We ran DFT (PBEsol) on the (11-20) surface plane of Li3N-type Na3N (4.4 Å film) and found that its N(E) within ~0.2 eV of EF is 0.329 states/eV per atom. When the (1 0 0) surface plane of alpha-cristobalite GeO2 (5.0 Å film) is calculated with DFT (PBE), the conduction band minimum below the vacuum level is 4.98 eV. We ran DFT (PBEsol) on Al4Hf3C6 in R-3m and found that its N(E) within ~0.4 eV of EF is 0.139 states/eV per atom. When the (001) surface of CuAl4 in C2/m (5.9 Å film) is calculated with PBE+D3 (remark: doubtful: it includes the strain energy of another functional's geometry), the γ_surf is 1.36 J m⁻². In experiments on bulk SrRu2As2 (I4/mmm), the band gap is 0 eV (a metal, no gap). When the (1 0 0) surface plane of SrRu2As2 in I4/mmm (6.2 Å film) is calculated with r²SCAN+SOC, the computed VBM–CBM gap is 0.00 eV. When neutral H at an interstitial site in ordered Sn0.25Ge0.75 in P3m1 (36-atom cell) is calculated with DFT (PBEsol), the N(E) within ~0.4 eV of EF is 0.165 states/eV per atom. We ran DFT (PBEsol) on a neutral Si-on-Zn antisite in ZnSiN2 in R-3m (28-atom cell, from the pure elements) and found that its E_form is 2.18 eV. When the neutral Cu vacancy in KCuNb2O6 in R32 (40-atom cell) is calculated with DFT (PBE), the mean outward displacement of first-shell atoms from the defect site is 0.302 Å and the maximum host-atom displacement is 0.302 Å. When W4Ag in Fmmm is calculated with DFT (PBE), the N(E) within ~0.2 eV of EF is 0.547 states/eV per atom. We ran HSE06@PBE on the (10-10) surface plane of Mg2ZnO3 in P-3m1 (5.2 Å film) and found that its conduction band minimum below the vacuum level is 4.06 eV. When the (0 1 0) surface plane of ordered Sb2S1.5Te1.5 in C2/m (6.1 Å film) is calculated with PET-MAD-S 1.6 (machine-learned potential), the γ_surf is 0.36 J m⁻². When Sn substituting for Cr in a sheet of CrOCl (1 in 8) is calculated with r2SCAN meta-GGA, the net μ_spin per cell is 20 μ_B and the largest single-site spin moment (m_max) is 2.409 μ_B. We ran r2SCAN meta-GGA on a neutral In vacancy in Sc2InAlO6 in R3 (40-atom cell) and found that its net μ_spin per cell is 3 μ_B and its largest single-site spin moment (m_max) is 0.569 μ_B. We ran DFT (PBEsol) on La incorporated on the Ba sublattice in cubic BaF2 in Fm-3m (1 in 8) (remark: doubtful) and found that its substitution energy is 1.18 eV. We ran DFT (PBEsol) on RbAuIBr2 in P-1 and found that its formation energy is -0.94 eV per atom. We ran r²SCAN+rVV10 on the (0 1 0) surface plane of TaAsP in C2/m (10.0 Å film) and found that its vacuum work function is 4.77 eV.